Within DFT (r2SCAN), SiB144O23 in P3m1 (no spin) is found to have a formation energy per atom of -0.70 eV atom⁻¹.

full-Heusler Ru₂HfSn was studied in hybrid DFT (HSE06), where its calculated energy band gap equals 0.36 eV.

Li₅W₇Si₄N₁₈ in No. 156 was studied in DFT (r2SCAN), where its formation energy per atom equals -0.88 eV atom⁻¹.

NbFeSn in No. 62 was studied in DFT (r2SCAN), where its largest site-resolved magnetic moment equals 2.66 μB, its μ_0M_s equals 0.00 T, its abs(P(EF)) equals 0.00 % and its lowest energy among non-FM spin configurations, referenced to FM equals -93 meV per magnetic atom.

In the lab, TaS2 (P63/mmc) shows a formation enthalpy of -354 kJ/mol, or -1.223 eV/atom (powder, Kubaschewski's thermochemical tables). 1T-tantalum disulphide was studied in r2SCAN+rVV10, where its formation energy per atom equals -1.19 eV atom⁻¹.

Na₂Ni₂Mo₃O₁₂ in No. 19 was studied in r2SCAN+U, where its theoretical density equals 4.22 g/cm³ and its energy above the convex hull of competing phases equals -12 meV/atom.

La₂₂EuThCu₂₄Bi₃₂ in No. 82 was studied in r2SCAN+rVV10, where its shear modulus equals 47 GPa and its modulus of elasticity equals 116 GPa.

BaNi2Co2O8 in P2/m was studied in r2SCAN+U+rVV10, where its theoretical density equals 4.97 g/cm³ and its energy above the convex hull of competing phases equals 43 meV/atom.

Interstitial H in TiBe2C2 in P-3m1 was studied in DFT (r2SCAN), where its binding energy of a single interstitial H atom equals -1.35 eV, its ΔV on adding one H atom equals 2.8 Å³ and its net cell magnetic moment change ΔM for one added H atom equals 0.00 μB.

Within DFT (r2SCAN), FePt₂(103) surface in No. 139 is found to have a specific surface energy of 1.84 J/m².

Within r2SCAN+U, KNaBaCu₄O₈ in No. 38 is found to have an atomic volume of 14.6 Å³/atom.

Within DFT (r2SCAN), Pb₂GaNbO₆ in No. 146 is found to have an atomic volume of 12.7 Å³/atom.

NbV₇S₁₄(11-21) surface in No. 147 was studied in DFT (r2SCAN), where its specific surface energy equals 0.49 J/m².

Within DFT (r2SCAN), LiScO2 in R-3m is found to have a calculated energy band gap of 4.43 eV.

kagome iron monostannide in No. 191 was studied in DFT (r2SCAN), where its formation energy per atom equals 0.07 eV atom⁻¹.

Within r2SCAN+rVV10, BaScON in No. 59 is found to have a theoretical density of 5.35 g/cm³ and an energy of cohesion of 5.99 eV atom⁻¹.

Zr₁₉MoSb₁₂N₃Te in No. 149 was studied in DFT (r2SCAN), where its atomic volume equals 20.5 Å³/atom.

Within DFT (r2SCAN), TiIrGe in No. 216 is found to have a formation energy per atom of -0.74 eV atom⁻¹.

Within r2SCAN+rVV10, Al₄BiSb₃(210) surface in No. 31 is found to have a specific surface energy of 0.63 J/m².

The V_O (q = 0) defect in GaAl₃O₆ in No. 206 (O-rich) was studied in DFT (r2SCAN), where its E_form equals 6.26 eV.

Pt₈Zn in No. 164 was studied in DFT (r2SCAN), where its theoretical density equals 19.91 g/cm³, its energy above the convex hull of competing phases equals 0 meV/atom, its energy of cohesion equals 5.40 eV atom⁻¹ and its Fermi-level density of states equals 1.25 per eV per atom.

tricalcium tellurate(011) surface in No. 14 was studied in DFT (r2SCAN), where its specific surface energy equals 1.30 J/m².

B2O3 in C2/c was studied in r2SCAN+rVV10, where its EST (hole) equals 0.67 eV and its STH level depth equals 1.95 eV.

wolframite InTaO4 in P2/c was studied in evGW0 from r2SCAN, where its minimum direct band gap (evGW0) equals 6.16 eV.